Calculated properties

r²SCAN run on In8TeSeS2 (Pmm2), 2 + 2 superlattice finished: mass density = 6.111 g/cm³, ⟨dNN⟩ = 2.878 Å, a = 4.127 Å, lattice parameter b = 6.109 Å, c lattice constant = 25.64 Å, average bond length from Se to its 6 closest atoms = 2.927 Å
HSE06 run on MgZnS2 (P3m1), 3 + 3 superlattice finished: me* = 0.23 m_e
GGA-PBEsol run on orthorhombic Ta2Nb2Mn3Fe (Pmm2), periodic 2/2 multilayer finished: mass density = 11.52 g/cm³, ⟨dNN⟩ = 2.612 Å, a = 3.029 Å, lattice parameter b = 4.283 Å, c lattice constant = 8.533 Å, average bond length from Nb to its 8 closest atoms = 2.620 Å
r²SCAN run on tetragonal Co4CuAg (P4/nmm), periodic 2/2 multilayer finished: theoretical Eg = 0.00 eV
rev-vdW-DF2 run on orthorhombic V2IrRh (Cmmm), periodic 1/1 multilayer finished: DOS within ~0.4 eV of EF = 0.796 states/eV per atom
r2SCAN+rVV10 run on Ta2NiRh (P2/m), 4 + 4 superlattice finished: DOS within ~0.4 eV of EF = 0.887 states/eV per atom
GGA-PBEsol run on Yb4Bi2O (I4/mmm) finished: mass density = 11.04 g/cm³, ⟨dNN⟩ = 2.621 Å, a = 4.611 Å, c lattice constant = 15.93 Å, mean nearest-neighbor distance dNN(Yb) = 2.420 Å
r²SCAN run on hexagonal Ti (P6/mmm) finished: V/N = 17.0 Å³ per atom [measured: Ti (P63/mmc): volume 17.64 Å³/atom (diffraction)]
MS-B86bl run on orthorhombic Ta4VW (Pmmm), periodic 1/1 multilayer finished: DOS within ~0.4 eV of EF = 1.232 states/eV per atom
GGA-PBEsol run on orthorhombic NbVReMoB4 (Amm2), periodic 2/2 multilayer finished: V/N = 10.0 Å³ per atom
GGA-PBEsol run on hexagonal Co4PtNi (P6/mmm) finished: theoretical Eg = 0.00 eV
mBEEF run on trigonal HfZr3Ti3In (P3m1), periodic 2/2 multilayer (remark: doubtful: it includes the strain energy of another functional's geometry) finished: formation energy = -0.05 eV/atom